* rhombohedral C (R-3m, #166): rev-vdW-DF2 ρ 2.223 g/cc, mean nearest-neighbour distance 1.425 Å, unit-cell edge length a 2.468 Å, unit cell dimension c 20.41 Å, minimum distance from C to any other atom 1.425 Å; vs observed: C (phase not stated): density 3.5 g/cm³ (293 K, higher of two allotrope values)
* cubic BeTe (F-43m, #216), -1.6% (001) biaxial strain: DFT-PBEsol ρ 5.249 g/cc, mean nearest-neighbour distance 2.413 Å, minimum distance from Te to its nearest neighbors 2.413 Å, d_max from Te to its first coordination shell 2.413 Å, (001) out-of-plane strain 1.267 %; vs observed: unstrained BeTe (zincblende, F-43m): density 5.09 g/cm³ (calculated (X-ray) density)
* K2HBr (P4/mmm): DFT-PBEsol ρ 2.120 g/cc, mean nearest-neighbour distance 3.146 Å, average distance between Br and its 6 nearest neighbours 3.146 Å, average distance between H and its 6 nearest neighbours 3.146 Å
* tetragonal TaHfN (P4/nmm, #129): DFT-PBEsol ρ 14.59 g/cc, mean nearest-neighbour distance 2.190 Å, unit-cell edge length a 3.085 Å, unit cell dimension c 8.932 Å, average Hf-site bond length (first coordination sphere) 2.210 Å
* CsCl-type CaPd (Pm-3m, #221): DFT-PBEsol ρ 5.850 g/cc, mean nearest-neighbour distance 3.000 Å, unit-cell edge length a 3.464 Å, average distance from the Pd site to its 8 nearest neighbors 3.000 Å; vs observed: a = 3.518 Å (cP2)
* zinc-blende AlAs, -1.2% [110] uniaxial strain: DFT-PBEsol ρ 3.706 g/cc, mean nearest-neighbour distance 2.453 Å, minimum distance from As to its nearest neighbors 2.453 Å, d_max from As to its first coordination shell 2.461 Å, mean ε_trans 0.308 %; vs observed: unstrained AlAs (zincblende, F-43m): density 3.76 g/cm³ (calculated from lattice parameter)
* CdAlGaS4 (I-4): DFT-PBEsol ρ 3.625 g/cc, unit-cell edge length a 5.528 Å, average distance between Al and its 4 nearest neighbours 2.263 Å
* zinc-blende CdSe (F-43m), -0.8% uniaxial strain along [001]: DFT-PBEsol ρ 5.636 g/cc, mean nearest-neighbour distance 2.636 Å, minimum distance from Se to its nearest neighbors 2.636 Å, d_max from Se to its first coordination shell 2.636 Å, mean ε_trans 0.339 %; vs observed: unstrained CdSe (zinc blende, F-43m): density 5.66 g/cm³
* hexagonal PbHg2 (P6/mmm, #191): DFT-PBEsol ρ 13.30 g/cc, mean nearest-neighbour distance 3.082 Å, unit-cell edge length a 5.074 Å, unit cell dimension c 3.408 Å, average distance from the Pb site to its 14 nearest neighbors 3.392 Å
* Ba (Fm-3m): DFT-PBEsol ρ 3.895 g/cc, mean nearest-neighbour distance 4.358 Å, unit-cell edge length a 6.164 Å, minimum distance from Ba to any other atom 4.358 Å; vs observed: Ba (Im-3m): density 3.6 g/cm³ (298 K, from structural data)
* fluorite-type AuIn2: DFT-PBEsol ρ 10.15 g/cc, mean nearest-neighbour distance 2.830 Å, unit-cell edge length a 6.536 Å, average distance from the In site to its 4 nearest neighbors 2.830 Å; vs observed: density 10.3 g/cm³, a = 6.5 Å (C1 (fluorite or antifluorite type))
* cubic CaTl3 (Pm-3m, #221): DFT-PBEsol ρ 10.03 g/cc, mean nearest-neighbour distance 3.369 Å, unit-cell edge length a 4.764 Å, average distance from the Ca site to its 12 nearest neighbors 3.369 Å; vs observed: a = 4.804 Å (ordered Cu3Au type)
* L12 Pd3Sn: DFT-PBEsol ρ 11.59 g/cc, mean nearest-neighbour distance 2.810 Å, unit-cell edge length a 3.974 Å, average distance from the Pd site to its 12 nearest neighbors 2.810 Å; vs observed: a = 3.978 Å (ordered Cu3Au type)
* tetragonal TaRhCo2 (P4/mmm, #123): DFT-PBEsol ρ 13.33 g/cc, mean nearest-neighbour distance 2.599 Å, unit-cell edge length a 3.704 Å, unit cell dimension c 3.648 Å, average distance from the Rh site to its 12 nearest neighbors 2.606 Å
* hcp Zr: DFT-PBEsol ρ 6.738 g/cc, mean nearest-neighbour distance 3.152 Å, unit-cell edge length a 3.185 Å, unit cell dimension c 5.119 Å, average distance from the Zr site to its 12 nearest neighbors 3.168 Å; vs observed: density 6500 kg/m³, or 6.5 g/cm³ (343 K), a = 3.231 Å (α, hP2)
* rock-salt TaC (Fm-3m, #225), -0.8% (001) biaxial strain: DFT-PBEsol ρ 14.83 g/cc, mean nearest-neighbour distance 2.202 Å, minimum distance from C to its nearest neighbors 2.202 Å, d_max from C to its first coordination shell 2.227 Å, (001) out-of-plane strain 0.333 %; vs observed: unstrained TaC (NaCl type, Fm-3m): density 14.5 g/cm³ (X-ray density)
* normal spinel MgAl2O4, -3% (001) biaxial strain: DFT-PBEsol ρ 3.650 g/cc, mean nearest-neighbour distance 1.897 Å, minimum distance from O to its nearest neighbors 1.892 Å, d_max from O to its first coordination shell 1.944 Å, (001) out-of-plane strain 3.350 %; vs observed: unstrained MgAl2O4 (spinel, Fd-3m): density 3.58 g/cm³ (transparent ceramic)
* NiCu2Hg (P4/mmm): DFT-PBEsol ρ 12.15 g/cc, mean nearest-neighbour distance 2.632 Å, unit-cell edge length a 3.722 Å, unit cell dimension c 3.810 Å, average distance from the Hg site to its 12 nearest neighbors 2.653 Å
* half-Heusler TaRuSb: DFT-PBEsol ρ 11.68 g/cc, mean nearest-neighbour distance 2.651 Å, unit-cell edge length a 6.123 Å, average distance from the Ta site to its 4 nearest neighbors 2.651 Å; vs observed: a = 6.135 Å (experimental value quoted from Evers et al.)
* L12 Pt3In: DFT-PBEsol ρ 18.26 g/cc, mean nearest-neighbour distance 2.824 Å, unit-cell edge length a 3.993 Å, average distance from the Pt site to its 12 nearest neighbors 2.824 Å; vs observed: density 18.33 g/cm³ (yixunite), a = 3.99 Å (Cu3Au type)
* rhombohedral K4CdP2 (R-3m, #166): DFT-r2SCAN ρ 2.174 g/cc, mean nearest-neighbour distance 2.915 Å, unit-cell edge length a 5.682 Å, unit cell dimension c 27.10 Å, average P-site bond length (first coordination sphere) 2.397 Å; vs observed: a = 5.681 Å (single crystal, single-crystal X-ray diffraction)
* rhombohedral ordered Hg0.5Cd0.5Se (R3m, #160): DFT-PBEsol ρ 6.830 g/cc, mean nearest-neighbour distance 2.646 Å, unit-cell edge length a 4.330 Å, unit cell dimension c 21.15 Å, average distance from the Cd site to its 4 nearest neighbors 2.642 Å
* rhombohedral PbHgO2 (R-3m, #166): DFT-PBEsol ρ 8.933 g/cc, mean nearest-neighbour distance 2.122 Å, unit-cell edge length a 3.812 Å, average distance from the Pb site to its 6 nearest neighbors 2.539 Å
* tetragonal ordered Hg0.5Cd0.5Te (P-4m2, #115): DFT-PBEsol ρ 6.851 g/cc, mean nearest-neighbour distance 2.815 Å, unit-cell edge length a 4.607 Å, unit cell dimension c 6.488 Å, average distance from the Hg site to its 4 nearest neighbors 2.822 Å